Computed values

Formula; Space group; Case; observed; Functional; Result
Li2Ta2TeO9; R3c, no. 161; temperature: 300; -; hybrid DFT (HSE06); "lattice thermal conductivity along the most conductive direction at 300 K from the Boltzmann transport equation with HSE06 7.22 W/m·K; κL,avg (300 K, isotopically pure, BTE, HSE06) 5.34 W/m·K; fractional four-phonon scattering rate Γ4/Γ_tot of heat-carrying phonons at 300 K from the HSE06 Boltzmann transport equation (BTE) 8.0 %; mean free path above which phonons carry half of the heat at 300 K (Boltzmann transport, HSE06) 49.7 nm; phonon thermal conductivity along a at 300 K from the BTE with HSE06 force constants 4.38 W/m·K; BTE-calculated LTC along the b axis at 300 K using HSE06 4.38 W/m·K"
bismuth oxide (Bi2O3); Pccn, no. 56; -; volume = 17.62 Å³/atom (293 K, diffraction); hybrid DFT (HSE06); atomic volume 19.2 Å^3/atom
Li4Lu2HfPt9Be38; Imm2; -; -; DFT (r2SCAN); "crystal density 8.14 g/cm^3; energy relative to the most stable decomposition products 17 meV atom⁻¹; cohesive energy Ec 4.50 eV/atom"
AgAu2NbTe4; P-42m, no. 111; -; -; r2SCAN+rVV10; "shear modulus μ 16 GPa; modulus of elasticity in tension 40 GPa"
TiGeO4; P2/c, no. 13; -; -; DFT (r2SCAN); "crystal density 5.27 g/cm^3; energy relative to the most stable decomposition products 30 meV atom⁻¹; cohesive energy Ec 5.86 eV/atom"
Ni12O13; R-3, no. 148; -; -; DFT (r2SCAN); atomic volume 9.2 Å^3/atom
InPbBi; P63mc; -; -; r2SCAN+rVV10; atomic volume 30.0 Å^3/atom
Li3Ag5Si4P8; P1; -; -; DFT (r2SCAN); bulk modulus 76 GPa
Lu3AlO6; Ia-3, no. 206; -; -; MPB, on r2SCAN with the gap of HSE06; short-wavelength limit of anomalous group-velocity dispersion in a waveguide 581 nm
HgSe2; P3_121, no. 152; temperature: 300; -; r2SCAN+rVV10; r2SCAN BTE lattice thermal conductivity along c at 300 K 1.16 W/m·K
BaMg2WN4; I-42m; -; -; the Bethe-Salpeter equation (on r2SCAN's bands); "lowest singlet exciton binding energy from the Bethe–Salpeter equation 0.472 eV; ΔEST 76.7 meV; oscillator strength f of the lowest-energy bright exciton, maximized over light polarization 1.1 per nm³; total oscillator strength f_tot of the first bright exciton 0.76 per nm³; energy spacing from the lowest singlet exciton (S1) to the first nondark one 0.000 meV; E(first bright exciton) − E(S1) 0.000 meV"
CdB4N4; P-6m2, no. 187; -; -; DFT (r2SCAN); "lowest plasma energy Ep over electric-field directions 0.13 eV; middle principal plasma frequency normalised by the highest 1; total solar absorptance of a smooth, flat surface 65 %; visible light transmittance of a film 10 nm thick 67 %; plasmonic quality factor −ε1/ε2 at 633 nm 0.15; reflectance R at λ = 633 nm 40 %"
Al2BiSb2; P3m1, no. 156; -; -; DFT (r2SCAN); calculated energy gap 0.00 eV
Zn4Se5; C2; -; -; hybrid DFT (HSE06); calculated energy gap 1.99 eV
BaSrAgInP2H2; Pmna, no. 53; -; -; DFT (r2SCAN); magnetic moment 0.00 μB per atom
ordered Hf0.5Ti0.5N; P6_3/mmc, no. 194; -; -; DFT (r2SCAN); "shear modulus μ 188 GPa; modulus of elasticity in tension 456 GPa"
Ba3Nb5O14N; Cm, no. 8; -; -; r2SCANh; "calculated minimum direct band gap 1.63 eV; crystal density 5.74 g/cm^3"
Sc3VO; P4/mmm; -; -; DFT (r2SCAN); "middle principal plasma frequency normalised by the highest 1; total solar absorptance of a smooth, flat surface 53 %; visible light transmittance of a film 200 nm thick 0.00 %; plasmonic quality factor −ε1/ε2 at 555 nm 0.00; reflectance R at λ = 555 nm 48 %; difference in reflectivity between polarization directions at a wavelength of 555 nm 2 points"
NaSnCl3; R3c; (01-12) surface; -; DFT (r2SCAN); E_surf 0.10 J/m²
NaPd3Hg5; P6/mmm, no. 191; element: Na; -; a learned potential, harmonic, on a structure that the potential relaxed and DFT didn't; "frequency of the softest zone-centre optic mode with a machine-learning interatomic potential (negative when imaginary) 33 cm-1; ω_max(Γ) (MLIP, no LO-TO splitting) 233 cm-1; minimum phonon frequency over cell-doubling q-points with a machine-learned interatomic potential (negative values denote imaginary frequencies) 10 cm-1; most negative phonon frequency (MLIP, 0 if no imaginary modes) 0 cm-1; highest phonon wavenumber calculated with a machine-learning force field 233 cm-1; average phonon frequency from a machine-learning interatomic potential 97 cm-1"
titanium tritelluride (TiTe3); P2_1/m, no. 11; spin-orbit: if heavy; -; Eliashberg theory (on r2SCAN's linear response, with PBEsol's spin-orbit correction); "superconducting transition temperature from isotropic Eliashberg theory 1.7 K; superconducting transition temperature from anisotropic Eliashberg theory in r2SCAN, including any correction for spin-orbit coupling 2.3 K; electron-phonon interaction constant λ 0.64; Allen-Dynes logarithmic average frequency ωln (r2SCAN, any SOC correction included) 8.9 meV; linear specific heat coefficient γel (r2SCAN, incl. any SOC correction) 5.49 mJ/(mol K²); intrinsic London penetration depth from r²SCAN, with any correction for spin-orbit coupling 83 nm"
NaCaTa2O6; Pmn2_1, no. 31; -; -; DFT (r2SCAN); "difference in reflectivity between polarization directions at a wavelength of 633 nm 4 points; imaginary part of the interband dielectric function averaged over 800–2500 nm 0.6; mean absorption cross section per unit volume of a small sphere in water at wavelengths from 700 to 1350 nm 41.8 μm² per μm³; mean absorption cross section per unit volume of a small sphere in water at wavelengths from 400 to 700 nm 2.8 μm² per μm³"
AgThNTe; P4/nmm; temperature: 600, bands: hse06, carriers: holes, doping: 19; -; AMSET without the carriers' screening of phonons (r2SCAN's bands fitted to HSE06's, with spin-orbit coupling); "Seebeck coefficient calculated with AMSET at 600 K and a hole concentration of 10¹⁹ cm⁻³ 240 μV/K; maximum p-type power factor at 600 K from AMSET 4.7 μW/(cm K²); maximum p-type power factor along the best axis at 600 K from AMSET 5.7 μW/(cm K²); p-type power factor anisotropy at 600 K (AMSET, best-axis peak over worst-axis value at the same doping) 2.1; dimensionless figure of merit at 600 K, optimized over hole concentration, for an assumed phonon thermal conductivity 0.19"
RaTcO3; P6_3/mmc, no. 194; -; -; DFT (r2SCAN); "crystal density 8.53 g/cm^3; energy relative to the most stable decomposition products -93 meV atom⁻¹; cohesive energy Ec 5.58 eV/atom"